Calculated properties

* PbTiO3 (lead(II) titanate) [No. 38], biaxially strained by +0.75% in the (001) plane: SevenNet-l3i5 (machine-learned potential) energy relative to the unstrained cell 1.243 meV/atom, mean in-plane stress, positive in tension 2.009 GPa
* AlB2-type niobium diboride [No. 191]: PBEsol volume 9.1 Å³ per atom
* ordered W0.5Mo0.5O3 [No. 38]: HSE06 calculated smallest direct gap 2.589 eV
* L12 trinickel silicide, biaxially strained by +3.6% in the (111) plane: r2SCAN mean Fermi velocity 1.693 10⁵ m/s
* ordered Zr2Ga0.5Al0.5C [No. 187]: SevenNet-0 (machine-learned potential) volume 17.5 Å³ per atom
* zinc-blende gallium(III) antimonide: B3PW91 calculated band gap 0.72 eV [experiment: band gap 0.7 eV (zincblende, 300 K)]
* AlInN2 [Pmma]: HSE06@PBE calculated smallest direct gap 1.679 eV [experiment: Al0.5In0.5N (alloy, wurtzite, P63mc): optical gap 2.56 eV (film, sputtered on sapphire, degenerate n-type 10^20-10^21 cm-3, Burstein-Moss shifted)]
* HfNbO4 [R-3m]: LAK density of states within about 0.2 eV of the Fermi level 0.986 states/eV per atom
* LaAg4Ba [No. 216]: PBEsol energy of formation -0.13 eV per atom
* ZrNa3F8 [No. 63]: LDA (remark: doubtful: it includes the strain energy of another functional's geometry) energy of formation -3.10 eV per atom
* TbN (terbium(III) nitride) [No. 225], +1.6% uniaxial strain parallel to [111]: PET-OMat-S (machine-learned potential) energy relative to the unstrained cell 3.495 meV/atom, uniaxial stress, positive in tension 4.580 GPa
* In3PSb2 [No. 63]: SCAN (remark: doubtful: it includes the strain energy of another functional's geometry) energy of formation 0.00 eV per atom
* B-ditantalum pentoxide [No. 15], at p = 2 GPa: vdW-DF-cx volume 11.7 Å³ per atom [experiment: Ta2O5 (Pmmm) at ambient pressure: volume 12.73 Å³/atom (diffraction)]
* Pb5C3 [No. 25]: PET-MAD-S 1.6 (machine-learned potential) energy of formation 1.25 eV per atom
* PbAlAg6 [No. 25]: MACE-MPA-0 (machine-learned potential) energy of formation 0.02 eV per atom
* ZnCu2Ni [No. 123], biaxially strained by -1% in the (001) plane: PBEsol strain normal to the (001) plane 1.171 %
* wurtzite indium mononitride, under biaxial strain of -2.25% in the (0001) plane, other dimensions fixed: PET-OMat-S+D3(BJ) (machine-learned potential) lowest optical phonon at the zone centre (negative if imaginary) 76.96 cm⁻¹
* ordered In0.5Al0.25Ga0.25As0.75Sb0.25 [No. 25]: PBEsol lattice constant a 4.234 Å, lattice constant b 8.452 Å, lattice constant c 5.981 Å, density 5.220 g/cm³, mean distance to the nearest neighbour 2.542 Å
* LaYO3 [P3m1]: LDA lowest optical phonon at the zone centre (negative if imaginary) 124.8 cm⁻¹
* HgPbTe2 [No. 156]: vdW-DF-cx volume 40.2 Å³ per atom
* TaLaCl8 [No. 3]: HSE03 calculated band gap 2.95 eV
* ZnMnC2O6 [No. 148]: PBEsol net moment 0.50 μB per atom
* Ni5Ga3 [Cmmm], -1% uniaxial strain along [001]: PBEsol lattice constant a 6.709 Å, lattice constant b 7.432 Å, lattice constant c 3.658 Å, density 9.151 g/cm³, mean distance to the nearest neighbour 2.433 Å, shortest distance from Ni to its first shell of neighbours 2.378 Å [experiment: Ni5Ga3 (Cmmm): a = 6.72, b = 7.53, c = 3.77 Å (diffraction, on the paper's own axes)]
* GaGe2SbTe5 [No. 156]: rev-vdW-DF2 density of states within about 0.2 eV of the Fermi level 0.279 states/eV per atom
* CrO3 (chromic anhydride) [No. 40], biaxially strained by -3.6% in the (001) plane: PBE+D3(BJ) volume 13.9 Å³ per atom [experiment: unstrained CrO3 (Ama2): volume 14.71 Å³/atom (diffraction)]
* BaSrTi2O6 [P4/mmm], P4/mmm order with 33% unlike pairs: PW91 (remark: doubtful: it includes the strain energy of another functional's geometry) energy relative to the Fm-3m order -6.691 meV/atom
* HgBaGeSe4 [No. 40], +1.8% shear deformation between [001] and [010]: PBEsol mean electron mass 0.47 electron masses
* TlGaTe2, sheet, -0.75% uniaxial strain in its plane, at right angles to a shortest lattice vector: PBEsol (remark: doubtful) ionization potential 4.67 eV
* ordered Sn0.125Si0.875 [No. 6]: optB86b-vdW calculated band gap 0.00 eV
* ordered Na1.5Li1.5P [No. 47]: PBEsol lattice constant a 4.733 Å, lattice constant b 5.160 Å, lattice constant c 8.321 Å, density 1.240 g/cm³, mean distance to the nearest neighbour 2.643 Å
* NiCoTi2Si2 [No. 11]: WC (remark: doubtful: it includes the strain energy of another functional's geometry) energy of formation -0.86 eV per atom
* GaS (gallium monosulfide), atomically thin sheet, in-plane uniaxial ε = +1.5%, ⊥ shortest lattice translation, other dimensions kept constant: GLLB-SC calculated smallest direct gap 4.322 eV